DFT results

Q: What does r²SCAN give for K2EuWO4(PO4) (#73)?
A: The bulk-to-shear modulus ratio is 2.38, the longitudinal sound velocity vL is 4.31 km s⁻¹, the transverse sound velocity is 2.24 km s⁻¹, the average sound speed v_avg is 2.50 km s⁻¹, the Debye temperature is 293 K and the amorphous limit of the lattice thermal conductivity is 0.76 W/m-K.

Task: estimate the r²SCAN+U result for NiInF6 (#2).
Answer: bulk-to-shear modulus ratio 1.23, longitudinal sound velocity vL 4.08 km s⁻¹, transverse sound velocity 2.54 km s⁻¹, average sound speed v_avg 2.80 km s⁻¹, Debye temperature 361 K and amorphous limit of the lattice thermal conductivity 0.95 W/m-K

Task: estimate the r²SCAN result for Ta8Pd (I4/mmm) (remark: metallic, and in good metals electrons carry most of the heat).
Answer: bulk-to-shear modulus ratio 2.71, longitudinal sound velocity vL 4.37 km s⁻¹, transverse sound velocity 2.17 km s⁻¹, average sound speed v_avg 2.44 km s⁻¹, Debye temperature 279 K and amorphous limit of the lattice thermal conductivity 0.72 W/m-K

Task: estimate the r²SCAN result for Ca2Cu4GaSi3 (#99) (remark: metallic, and in good metals electrons carry most of the heat).
Answer: bulk-to-shear modulus ratio 1.88, longitudinal sound velocity vL 5.72 km s⁻¹, transverse sound velocity 3.19 km s⁻¹, average sound speed v_avg 3.55 km s⁻¹, Debye temperature 416 K and amorphous limit of the lattice thermal conductivity 1.0 W/m-K

Q: What does r²SCAN give for Y2Ni3RuSi4 (#115) (remark: metallic, and in good metals electrons carry most of the heat)?
A: The bulk-to-shear modulus ratio is 1.76, the longitudinal sound velocity vL is 6.65 km s⁻¹, the transverse sound velocity is 3.78 km s⁻¹, the average sound speed v_avg is 4.20 km s⁻¹, the Debye temperature is 507 K and the amorphous limit of the lattice thermal conductivity is 1.3 W/m-K.

Q: What does r²SCAN give for Ca3Ni2Zn2As4 (P-3m1) (remark: metallic, and in good metals electrons carry most of the heat)?
A: The bulk-to-shear modulus ratio is 1.81, the longitudinal sound velocity vL is 5.03 km s⁻¹, the transverse sound velocity is 2.84 km s⁻¹, the average sound speed v_avg is 3.16 km s⁻¹, the Debye temperature is 347 K and the amorphous limit of the lattice thermal conductivity is 0.81 W/m-K.

Task: estimate the r²SCAN result for Y2MgFeC (#123) (remark: metallic, and in good metals electrons carry most of the heat).
Answer: bulk-to-shear modulus ratio 1.62, longitudinal sound velocity vL 5.67 km s⁻¹, transverse sound velocity 3.30 km s⁻¹, average sound speed v_avg 3.66 km s⁻¹, Debye temperature 405 K and amorphous limit of the lattice thermal conductivity 0.94 W/m-K

Q: What does r²SCAN give for YbCo4P12 (#204) (remark: metallic, and in good metals electrons carry most of the heat)?
A: The bulk-to-shear modulus ratio is 1.32, the longitudinal sound velocity vL is 7.35 km s⁻¹, the transverse sound velocity is 4.51 km s⁻¹, the average sound speed v_avg is 4.98 km s⁻¹, the Debye temperature is 619 K and the amorphous limit of the lattice thermal conductivity is 1.6 W/m-K.

Q: What does r²SCAN give for Sc3FeAl3Ge2 (#189) (remark: metallic, and in good metals electrons carry most of the heat)?
A: The bulk-to-shear modulus ratio is 1.23, the longitudinal sound velocity vL is 6.88 km s⁻¹, the transverse sound velocity is 4.29 km s⁻¹, the average sound speed v_avg is 4.73 km s⁻¹, the Debye temperature is 548 K and the amorphous limit of the lattice thermal conductivity is 1.3 W/m-K.

Task: estimate the r²SCAN+U result for weberite-type Ag2MgCrF7.
Answer: bulk-to-shear modulus ratio 2.77, longitudinal sound velocity vL 4.95 km s⁻¹, transverse sound velocity 2.44 km s⁻¹, average sound speed v_avg 2.74 km s⁻¹, Debye temperature 347 K and amorphous limit of the lattice thermal conductivity 0.99 W/m-K

Q: What does r²SCAN give for Ag5Al7 (#38) (remark: metallic, and in good metals electrons carry most of the heat)?
A: The bulk-to-shear modulus ratio is 3.38, the longitudinal sound velocity vL is 4.75 km s⁻¹, the transverse sound velocity is 2.19 km s⁻¹, the average sound speed v_avg is 2.46 km s⁻¹, the Debye temperature is 289 K and the amorphous limit of the lattice thermal conductivity is 0.79 W/m-K.

Q: What does r²SCAN give for Hf4Fe3Rh (#47) (remark: metallic, and in good metals electrons carry most of the heat)?
A: The bulk-to-shear modulus ratio is 2.19, the longitudinal sound velocity vL is 4.55 km s⁻¹, the transverse sound velocity is 2.43 km s⁻¹, the average sound speed v_avg is 2.71 km s⁻¹, the Debye temperature is 320 K and the amorphous limit of the lattice thermal conductivity is 0.82 W/m-K.

Q: What does r²SCAN give for YCr2Si2 (#139) (remark: metallic, and in good metals electrons carry most of the heat)?
A: The bulk-to-shear modulus ratio is 1.43, the longitudinal sound velocity vL is 6.32 km s⁻¹, the transverse sound velocity is 3.80 km s⁻¹, the average sound speed v_avg is 4.21 km s⁻¹, the Debye temperature is 487 K and the amorphous limit of the lattice thermal conductivity is 1.2 W/m-K.

Task: estimate the r²SCAN result for Ba3Ga2O6 (#139).
Answer: bulk-to-shear modulus ratio 2.19, longitudinal sound velocity vL 5.23 km s⁻¹, transverse sound velocity 2.79 km s⁻¹, average sound speed v_avg 3.11 km s⁻¹, Debye temperature 372 K and amorphous limit of the lattice thermal conductivity 0.97 W/m-K

Task: estimate the r²SCAN result for Ba7In10 (R-3m) (remark: metallic, and in good metals electrons carry most of the heat).
Answer: bulk-to-shear modulus ratio 1.66, longitudinal sound velocity vL 3.02 km s⁻¹, transverse sound velocity 1.74 km s⁻¹, average sound speed v_avg 1.94 km s⁻¹, Debye temperature 176 K and amorphous limit of the lattice thermal conductivity 0.34 W/m-K

Q: What does r²SCAN give for Zr2TiNi3PdAs4 (#6) (remark: metallic, and in good metals electrons carry most of the heat)?
A: The bulk-to-shear modulus ratio is 2.17, the longitudinal sound velocity vL is 5.50 km s⁻¹, the transverse sound velocity is 2.94 km s⁻¹, the average sound speed v_avg is 3.28 km s⁻¹, the Debye temperature is 387 K and the amorphous limit of the lattice thermal conductivity is 0.99 W/m-K.

Q: What does r²SCAN give for V3Cr3Ga2 (#155) (remark: metallic, and in good metals electrons carry most of the heat)?
A: The bulk-to-shear modulus ratio is 1.30, the longitudinal sound velocity vL is 5.82 km s⁻¹, the transverse sound velocity is 3.59 km s⁻¹, the average sound speed v_avg is 3.96 km s⁻¹, the Debye temperature is 490 K and the amorphous limit of the lattice thermal conductivity is 1.2 W/m-K.

Task: estimate the r²SCAN result for ThCoGa4 (#63) (remark: metallic, and in good metals electrons carry most of the heat).
Answer: bulk-to-shear modulus ratio 1.91, longitudinal sound velocity vL 4.55 km s⁻¹, transverse sound velocity 2.53 km s⁻¹, average sound speed v_avg 2.81 km s⁻¹, Debye temperature 322 K and amorphous limit of the lattice thermal conductivity 0.79 W/m-K
Experiment gives it a Debye temperature of 288 K (single crystal, calorimetric, specific heat).

Task: estimate the r²SCAN result for W2O3(PO4)2 (#62).
Answer: bulk-to-shear modulus ratio 1.18, longitudinal sound velocity vL 4.49 km s⁻¹, transverse sound velocity 2.84 km s⁻¹, average sound speed v_avg 3.12 km s⁻¹, Debye temperature 393 K and amorphous limit of the lattice thermal conductivity 1.0 W/m-K

Q: What does r²SCAN give for SrAgCrSe3 (#11)?
A: The bulk-to-shear modulus ratio is 2.29, the longitudinal sound velocity vL is 3.79 km s⁻¹, the transverse sound velocity is 1.99 km s⁻¹, the average sound speed v_avg is 2.23 km s⁻¹, the Debye temperature is 234 K and the amorphous limit of the lattice thermal conductivity is 0.54 W/m-K.

Q: What does r²SCAN give for Sc4PdPt5 (#12) (remark: metallic, and in good metals electrons carry most of the heat)?
A: The bulk-to-shear modulus ratio is 3.34, the longitudinal sound velocity vL is 4.15 km s⁻¹, the transverse sound velocity is 1.92 km s⁻¹, the average sound speed v_avg is 2.16 km s⁻¹, the Debye temperature is 247 K and the amorphous limit of the lattice thermal conductivity is 0.65 W/m-K.

Q: What does r²SCAN+rVV10 give for Ba2LaSe3 (#164) (remark: metallic, and in good metals electrons carry most of the heat)?
A: The bulk-to-shear modulus ratio is 1.79, the longitudinal sound velocity vL is 4.03 km s⁻¹, the transverse sound velocity is 2.28 km s⁻¹, the average sound speed v_avg is 2.53 km s⁻¹, the Debye temperature is 236 K and the amorphous limit of the lattice thermal conductivity is 0.47 W/m-K.

Task: estimate the r²SCAN result for CaHf2P3 (#164) (remark: metallic, and in good metals electrons carry most of the heat).
Answer: bulk-to-shear modulus ratio 1.44, longitudinal sound velocity vL 5.45 km s⁻¹, transverse sound velocity 3.28 km s⁻¹, average sound speed v_avg 3.62 km s⁻¹, Debye temperature 399 K and amorphous limit of the lattice thermal conductivity 0.91 W/m-K

Task: estimate the r²SCAN result for Sc2Zr8O19 (#115).
Answer: bulk-to-shear modulus ratio 2.46, longitudinal sound velocity vL 7.49 km s⁻¹, transverse sound velocity 3.85 km s⁻¹, average sound speed v_avg 4.31 km s⁻¹, Debye temperature 571 K and amorphous limit of the lattice thermal conductivity 1.7 W/m-K